According to PBE, Ag<sub>5</sub>CuGaSn (Pmm2) (external pressure of 7.5 GPa) has a d<sub>max</sub> from Ag to its first coordination shell of 3.055 Å and a relative change in volume ΔV/V<sub>0</sub> of -6.939 %.
According to PBEsol, AlP (P-6m2) has a V/N of 16 Å³ per atom.
At the PBEsol level, GePdPt (I-4m2) shows a ρ of 12.71 g/cc, a mean NN distance of 2.519 Å, an a of 3.976 Å, a lattice parameter c of 6.185 Å and a ⟨d⟩ from the Pd site to its 8 NNs of 2.665 Å.
According to PBE, O<sub>6</sub>RuSr<sub>2</sub>Zr (P4/mmm) (remark: not the ground state) has a near-Fermi-level density of states (DOS, window half-width ≈ 0.2 eV) of 0.370 states/eV per atom, a spin polarization around the Fermi energy of 2.53 % and a maximum site-projected spin moment of 0.997 μB.
According to PBE+U, Cr<sub>3</sub>F<sub>10</sub>Tl (Fm-3m) has an a of 10.91 Å.
According to PBE, AlTa (P4/mmm) (+1% strain applied along the [001] axis) has a strain energy per atom of 0.907 meV atom⁻¹ and a stress along the uniaxial loading direction (positive for tension) of 1.823 GPa.
At the GFN1-xTB (tight binding) level, GeN<sub>8</sub>Si<sub>5</sub> (Pm) (-1.2% strain applied along the [010] axis) shows a V/N of 11 Å³ per atom.
At the PBE+D3(BJ) level, BrCl<sub>4</sub>Li<sub>5</sub> (I4/mmm) shows an electron band mass of 0.38 m0.
According to PBEsol, Mn<sub>2</sub>SiSn (P-6m2) has a V/N of 16 Å³ per atom.
At the HSE03 level, AlLa<sub>2</sub>O<sub>6</sub>Sc (R-3) (+1% strain applied along the [1-100] axis) shows a calculated direct band gap of 5.339 eV.
According to PBE, RuTa (P4/mmm) (remark: without LO-TO splitting) has a top zone-centre optical mode of 147 cm⁻¹.
According to MACE-MPA-0 (machine-learned potential), CoCu<sub>3</sub> (Imm2) (remark: without LO-TO splitting) has a top zone-centre optical mode of 243 cm⁻¹.
When AgAsS2 (R-3) is measured, the volume is 21.44 Å³/atom (diffraction). At the PBE level, AgAsS2 (R-3m) shows a V/N of 19 Å³ per atom.
Measurements on SeZn (F-43m) find a volume of 22.55 Å³/atom (diffraction). At the PBE level, zinc-blende SeZn shows a V/N of 24 Å³ per atom.
Experiment gives NiPS3 (C2/m) a highest zone-centre phonon of 588 cm⁻¹ (monoclinic layered, Raman spectroscopy). According to rVV10, NiPS<sub>3</sub> (C2/m) (remark: without LO-TO splitting) has a top zone-centre optical mode of 530 cm⁻¹.
According to PBEsol, CdO<sub>2</sub>Sr (P4/mmm) (remark: doubtful) has a near-Fermi-level density of states (DOS, window half-width ≈ 0.2 eV) of 0.013 states/eV per atom.